Band gap, by material and method

MnO2 (I4/m)
- calculated, PBEsol with ACBN0's U's: 1.63 eV
- calculated, r²SCAN+U+rVV10: 1.89 eV
- calculated, HSE: 3.06 eV
- measured: 1.3 eV (α)

KNa2Sb (Fm-3m)
- calculated, DFT-LDA: 0.92 eV
- calculated, GW (G0W0 from PBE): 1.59 eV
- calculated, HSE: 1.41 eV
- measured: 1.0 eV (cubic, p-type photocathode)

GdFeO3-type SrRuO3
- calculated, GGA-PBEsol: 0.00 eV
- calculated, r²SCAN: 0.00 eV
- calculated, HSE: 0.00 eV
- measured: 0 eV (a metal, no gap)

α-Li2IrO3 (C2/m)
- calculated, PBE0: 2.34 eV
- calculated, r²SCAN: 0.46 eV
- calculated, GGA-PBEsol: 0.00 eV
- measured: 0.34 eV (optical conductivity onset)

ZnV2O6 (C2/m)
- calculated, HSEsol: 4.14 eV
- calculated, DD-RSH-CAM with spin-orbit coupling: 5.65 eV
- calculated, HSE: 4.15 eV
- measured: 2.09 eV (powder, diffuse reflectance)

24R-SiC (R3m)
- calculated, DFT-LDA: 1.67 eV
- calculated, GGA-PBEsol: 1.60 eV
- calculated, HSE: 2.61 eV
- measured: 2.73 eV (24R, indirect, exciton energy gap, free-exciton binding energy not added, low temperature, optical absorption and luminescence)
- measured: 2.73 eV (24-layer polytype, the lowest indirect exciton gap, at an unstated temperature)

LiIn(IO3)4 (P-1)
- calculated, optB88-vdW: 3.26 eV
- calculated, GW (G0W0 from r²SCAN): 5.28 eV
- calculated, HSE: 4.67 eV
- measured: 4.27 eV (optical diffuse reflectance)

RbVO3 (Pbcm)
- calculated, GGA-PBEsol: 3.01 eV
- calculated, r²SCAN: 3.45 eV
- calculated, GW (G0W0 from r²SCAN): 5.64 eV
- measured: 3.1 eV (powder, 295 K, diffuse reflectance)

Nb2CAs MAX phase (P63/mmc)
- calculated, GGA-PBE: 0.00 eV
- calculated, GGA-PBEsol: 0.00 eV
- calculated, DFT-LDA: 0.00 eV
- measured: 0 eV (MAX phase, a metal, no gap)

tetragonal SrTiO3
- calculated, GW (G0W0 from HSE06): 3.74 eV
- calculated, GW (G0W0 from r²SCAN): 3.46 eV
- calculated, HSE: 3.39 eV
- measured: 3.26 eV (perovskite, single crystal, 3 K, optical absorption)
- measured: 3.25 eV (perovskite, single crystal, 8 K, time-gated photoluminescence)
- measured: 3.22 eV (perovskite, single crystal, 8 K, photoluminescence)

Ti4Ir2O (Fd-3m)
- calculated, r²SCAN: 0.00 eV
- measured: 0 eV (metallic, no gap)

KCuHfSe3 (P21/m)
- calculated, r²SCAN: 0.57 eV
- calculated, HSE: 1.13 eV
- calculated, DD-r²SCANH with spin-orbit coupling: 1.47 eV
- measured: 1.3 eV (powder, diffuse reflectance)

hexagonal perovskite BaLa4Ti4O15
- calculated, HSE: 4.23 eV
- calculated, r²SCAN: 3.12 eV
- measured: 3.85 eV (powder, diffuse reflectance onset)

stannite-type Ag2ZnGeS4
- calculated, HSE: 1.73 eV
- calculated, GGA-PBE: 0.49 eV
- calculated, GGA-PBEsol: 0.46 eV
- measured: 2.5 eV (tetragonal)

La3Al (Pm-3m)
- calculated, r²SCAN: 0.00 eV
- calculated, GGA-PBE: 0.00 eV
- calculated, DFT-LDA: 0.00 eV
- measured: 0 eV (a metal, no gap)

Ca3N2 (Ia-3)
- calculated, r²SCAN: 1.54 eV
- calculated, GW (G0W0 from r²SCAN): 2.19 eV
- calculated, HSE: 2.05 eV
- measured: 1.55 eV (α, anti-bixbyite)